Task: estimate the DFT-PBE result for Sr2FeNiO6 (P4/mmm, tetragonal) (remark: doubtful).
Answer: spin polarization near the Fermi level -40.91 %

Task: estimate the DFT-PBE result for Sb2TaReO8 (I-4, tetragonal).
Answer: spin polarization near the Fermi level 4.52 % and maximum local spin moment 0.259 μ_B

Q: What does DFT-PBEsol give for manganese(II) telluride (Fm-3m, cubic) (remark: not the ground state)?
A: The spin polarization near the Fermi level is -35.64 % and the maximum local spin moment is 3.874 μ_B.
When MnTe (NiAs type, P63/mmc) is measured, the ordered moment is 5 μB (for Mn).

Task: estimate the DFT-PBEsol result for HfTi2VSe8 (P2/m, monoclinic).
Answer: spin polarization near the Fermi level 38.45 % and maximum local spin moment 1.124 μ_B

Q: What does DFT-PBE give for Fe3Pd4Ni2Si3 (P-3m1, trigonal)?
A: The spin polarization near the Fermi level is -53.25 % and the maximum local spin moment is 2.800 μ_B.

Task: estimate the revTPSS result for Bi2RuAlO6 (P4/mmm).
Answer: spin polarization near the Fermi level -26.63 % and maximum local spin moment 0.780 μ_B

Q: What does DFT-r2SCAN give for SrRu2GeO6 (P4/mmm, tetragonal) (at 2 GPa)?
A: The spin polarization near the Fermi level is -60.85 %.

Task: estimate the AM05 result for VAlO3 (R32, rhombohedral).
Answer: spin polarization near the Fermi level 99.98 % and maximum local spin moment 1.822 μ_B

Task: estimate the DFT-PBEsol result for a free-standing 2D crystal of VSnSe4 (ΔL/L0 = +2% along the in-plane direction orthogonal to a shortest lattice vector, other dimensions clamped) (remark: doubtful).
Answer: spin polarization near the Fermi level 35.41 % and maximum local spin moment 0.686 μ_B

Task: estimate the DFT-PBE result for LuCo3P2 (P6/mmm) (remark: doubtful).
Answer: spin polarization near the Fermi level 22.87 %

Q: What does WC give for CoPtGeSi (Pmm2, orthorhombic) (remark: doubtful)?
A: The spin polarization near the Fermi level is -46.63 %.

Task: estimate the DFT-PBEsol result for VGe3 (Pm-3n, cubic) (-0.75% strain applied along the [111] axis) (remark: doubtful).
Answer: spin polarization near the Fermi level -39.74 %

Q: What does DFT-PBE give for NaLiMn2Se4 (Pm, monoclinic)?
A: The spin polarization near the Fermi level is 99.76 % and the maximum local spin moment is 3.721 μ_B.

Q: What does DFT-PBE give for NdAuAl4Ge2 (R-3m, rhombohedral) (under biaxial strain of -1% in the (10-10) plane)?
A: The spin polarization near the Fermi level is 69.04 %, the maximum local spin moment is 3.337 μ_B, the E_strained − E_unstrained is 1.862 meV per atom and the average in-plane stress (tensile positive) is -1.485 GPa.

Task: estimate the DFT-r2SCAN result for NiAu4 (Im-3m, cubic) (in the NiHg4 lattice).
Answer: spin polarization near the Fermi level -53.60 % and maximum local spin moment 0.519 μ_B

Task: estimate the DFT-PBE result for iron platinum (Pm-3m, cubic) (in the FeNi lattice) (remark: doubtful).
Answer: spin polarization near the Fermi level -47.50 %

Q: What does optB88-vdW give for WMo2ReS8 (P3m1, trigonal) (+2% equibiaxial strain in (0001), other strain components zero) (remark: doubtful)?
A: The spin polarization near the Fermi level is 16.29 %.

Q: What does DFT-PBEsol give for Hf2NbTiO8 (P-42m, tetragonal) (under biaxial strain of -0.75% in the (001) plane) (remark: doubtful)?
A: The spin polarization near the Fermi level is 53.89 %.

Task: estimate the DFT-PBE result for MnZn (Pm-3m, cubic) (remark: not the ground state; doubtful).
Answer: spin polarization near the Fermi level -18.47 %

Q: What does DFT-PBE give for a sheet of VPBr (+2% biaxial strain in its plane) (remark: doubtful)?
A: The spin polarization near the Fermi level is -12.88 %.

Q: What does LAK give for MnWSb2 (P-3m1) (remark: doubtful)?
A: The spin polarization near the Fermi level is -38.77 %.

Task: estimate the DFT (LDA) result for VMn3O8 (R-3m) (remark: doubtful: the average over energy may be far from the value at the Fermi level itself, and can even change the other way).
Answer: spin polarization near the Fermi level 4.47 %

Task: estimate the LAK result for NbMoO5 (Amm2).
Answer: spin polarization near the Fermi level 73.46 % and maximum local spin moment 0.877 μ_B

Task: estimate the DFT-PBEsol result for CoTi (Pm-3m, cubic) (remark: not the ground state).
Answer: spin polarization near the Fermi level 16.32 %, G_Hill 52.61 GPa, VRH Young's modulus 143.6 GPa, elastic stiffness c11 228.0 GPa, elastic stiffness c12 150.8 GPa and elastic stiffness c44 64.73 GPa
Experimentally, CoTi (Pm-3m) has a shear modulus of 54 GPa, a Young's modulus of 143 GPa, a C11 of 203 GPa (rectangular parallelepiped resonance), a C12 of 129 GPa (rectangular parallelepiped resonance) and a C44 of 68 GPa (rectangular parallelepiped resonance).